Calculated properties

- face-centered cubic Pb: r²SCAN (remark: doubtful) density of states within about 0.4 eV of the Fermi level 0.532 states/eV per atom
- B$_{4}$PAsSb$_{2}$ (I-42m): WC hole mass (harmonic mean over directions) 0.236 m_e
- hcp Ag, +2% uniaxial strain along [1-100]: revPBE (remark: doubtful) energy relative to the unstrained cell 2.213 meV/atom
- SrAg$_{2}$Ge$_{2}$ (I4/mmm), on the lattice of SrAg2Si2: GGA-PBEsol density of states within about 0.2 eV of the Fermi level 0.288 states/eV per atom
- cubic InP (F-43m), +1.5% biaxial strain in the (111) plane, other dimensions held: GGA-PBEsol theoretical band gap 0.34 eV; vs expt.: unstrained InP (cubic (-43m), F-43m): band gap = 1.35 eV
- Ti$_{2}$NbCN$_{2}$ (I4/mmm): r²SCAN density of states within about 0.2 eV of the Fermi level 0.339 states/eV per atom, shear modulus (Hill average) 206.6 GPa, Young's modulus (Hill average) 503.5 GPa, elastic constant C11 560.6 GPa, elastic constant C12 211.7 GPa, elastic constant C13 121.2 GPa
- WCu$_{2}$Pt (P4/mmm): r²SCAN density of states within about 0.2 eV of the Fermi level 1.046 states/eV per atom, mean Fermi velocity 3.044 10⁵ m/s, shear modulus (Hill average) 35.33 GPa, Young's modulus (Hill average) 100.6 GPa, elastic constant C11 301.2 GPa, elastic constant C12 243.9 GPa
- epsilon-TiH2 (I4/mmm), +2.25% shear strain between [001] and [110]: PET-OMAD-S (machine-learned potential) energy relative to the unstrained cell 0.312 meV/atom, shear stress 0.598 GPa
- Na$_{4}$ICl$_{3}$ (Pm-3m): LDA energy of mixing from NaCl and NaI in the Fm-3m structure 62.55 meV/atom
- wurtzite ZnO (P6$_{3}$mc), -1% biaxial strain in the (0001) plane: PBEsol on HSE06 bands with spin–orbit coupling electron mobility at 300 K (mean over directions) 310.7 cm²/(V s), electron mobility at 300 K (in the strained plane, on average) 327.2 cm²/(V s), electron mobility at 300 K (normal to the strained plane) 277.8 cm²/(V s); vs expt.: unstrained ZnO (wurtzite, P63mc): electron mobility = 200 cm²/(V s) (bulk)
- cubic InAs (F-43m), at 4.5 GPa: LDA volume 25.9 Å³/atom; vs expt.: InAs (F-43m) at ambient pressure: volume = 27.79 Å³/atom (diffraction)
- Mg$_{2}$TiSnO$_{6}$ (R3): mBJ hole mass (harmonic mean over directions) 2.063 m_e
- L12 Pt$_{3}$Sn: GGA-PBEsol elastic constant C44 79.23 GPa, Poisson's ratio (Hill average) 0.364, longitudinal speed of sound in a polycrystal 4.221 km/s, transverse speed of sound in a polycrystal 1.953 km/s, elastic Debye temperature 259.5 K
- Cu$_{2}$TlS$_{2}$ (I4/mmm): GGA-PBE volume 19.8 Å³/atom; vs expt.: volume = 19.09 Å³/atom (diffraction)
- Al$_{2}$AsP (R-3m): r²SCAN elastic Debye temperature 488.9 K
- rock-salt CaS (Fm-3m), +2% uniaxial strain along [001]: MACE-MPA-0+D3(BJ) (machine-learned potential) energy relative to the unstrained cell 3.470 meV/atom, uniaxial stress, positive in tension 2.378 GPa